{"formula": "PtSnS4", "sg": "P-3m1, no. 164", "case": "on the lattice of SnPtSe4", "xc": "DFT (LDA)", "calculated smallest direct gap [eV]": 0.832}
{"formula": "La2ScAlSe6", "sg": "P4/mmm", "xc": "WC", "calculated smallest direct gap [eV]": 0.650}
{"formula": "GaInCu2O4", "sg": "P-3m1, no. 164", "case": "+0.8% biaxial strain in the (10-10) plane", "xc": "DFT-PBE", "calculated smallest direct gap [eV]": 0.791}
{"formula": "ordered Sc0.5Ga0.5N", "sg": "P-4m2, no. 115", "case": "+4.5% uniaxial strain along [100], other dimensions held", "xc": "GLLB-SC", "calculated smallest direct gap [eV]": 3.788}
{"formula": "SnSi2GeO8", "sg": "C2, no. 5", "xc": "rSCAN", "calculated smallest direct gap [eV]": 4.121}
{"formula": "TlScSe2", "sg": "R-3m, no. 166", "case": "-3.6% uniaxial strain along [0001], other dimensions held", "xc": "revPBE", "remark": "doubtful: the gap is so narrow that the bands may be crossed or inverted", "calculated smallest direct gap [eV]": 0.645}
{"formula": "Zn6S2Se3Te", "sg": "P3m1, no. 156", "case": "+3% shear strain between [0001] and [1-100]", "xc": "HSE06@PBE", "calculated smallest direct gap [eV]": 1.158}
{"formula": "wurtzite zinc monoselenide", "case": "-1.2% biaxial strain in the (10-10) plane", "xc": "HSE06@PBE", "calculated smallest direct gap [eV]": 2.199, "measured": "unstrained ZnSe (wurtzite, P63mc): band gap 2.83 eV"}
{"formula": "ordered Sn0.5Ge0.5O2", "sg": "P-421m, no. 113", "case": "+3.38% shear strain between [100] and [001]", "xc": "DFT-PBE", "calculated smallest direct gap [eV]": 1.019}
{"formula": "CuPt-ordered GaAlAs2", "sg": "R3m", "xc": "HSE06@PBE", "calculated smallest direct gap [eV]": 1.627}
{"formula": "α-quartz GeO2", "sg": "P3221", "case": "+0.75% uniaxial strain along [1-100]", "xc": "HSE06@PBE", "calculated smallest direct gap [eV]": 5.338, "measured": "unstrained GeO2 (hexagonal, quartz type, P3121): band gap 6.6 eV"}
{"formula": "β-SnAg8Se6", "xc": "DFT-r2SCAN", "calculated smallest direct gap [eV]": 0.365, "measured": "optical gap 0.83 eV (β', 295 K, absorption edge)"}
{"formula": "AlInMgO4", "sg": "R3m, no. 160", "case": "+2% uniaxial strain along [1-100], other dimensions held", "xc": "DFT-r2SCAN", "calculated smallest direct gap [eV]": 3.129}
{"formula": "zinc blende boron monophosphide", "case": "+2.4% biaxial strain in the (110) plane", "xc": "PBE0", "calculated smallest direct gap [eV]": 4.504, "measured": "BP (F-43m): smallest direct gap 4.25 eV (film, photo- and electroreflectance)"}
{"formula": "tantalum(V) oxide", "sg": "I4/mmm, no. 139", "xc": "PBE0@PBE", "calculated smallest direct gap [eV]": 4.122, "measured": "Ta2O5 (Amm2): band gap 4.0 eV (powder, diffuse reflectance)"}
{"formula": "TiZrSr2O6", "sg": "Pmm2, no. 25", "xc": "DFT-PBE", "calculated smallest direct gap [eV]": 2.933}
{"formula": "Ti2CaBaO6", "sg": "Fm-3m, no. 225", "case": "on the lattice of BaSrTi2O6", "xc": "DFT-PBEsol", "calculated smallest direct gap [eV]": 1.817}
{"formula": "Zn2STe", "sg": "P3m1", "case": "+2.25% shear strain between [1-100] and [11-20]", "xc": "RPBE+D3", "calculated smallest direct gap [eV]": 0.441}
{"formula": "PbHfSr2O6", "sg": "Pmm2, no. 25", "xc": "DFT-PBE", "calculated smallest direct gap [eV]": 1.574}
{"formula": "MgSiO3", "sg": "C2/m", "xc": "PBE0", "calculated smallest direct gap [eV]": 7.328, "measured": "MgSiO3 (enstatite, Pbca): band gap 8.8 eV (300 K, normal-incidence specular reflectance)"}
{"formula": "ordered Cs0.5K0.5Br", "sg": "P-3m1, no. 164", "xc": "HSE06+D3(BJ)", "calculated smallest direct gap [eV]": 5.550}
{"formula": "ordered AlP0.25As0.75", "sg": "Pmm2, no. 25", "case": "+3% biaxial strain in the (001) plane", "xc": "PBEsol+D3(BJ)", "calculated smallest direct gap [eV]": 0.956}
{"formula": "stannic sulfide", "sg": "I-42d, no. 122", "xc": "DFT-r2SCAN", "calculated smallest direct gap [eV]": 2.238, "measured": "SnS2 (P-3m1): smallest direct gap 2.88 eV (optical measurement)"}
{"formula": "lead zirconate titanate 50/50", "sg": "Amm2, no. 38", "case": "at 10 GPa", "xc": "DFT (LDA)", "calculated smallest direct gap [eV]": 2.202}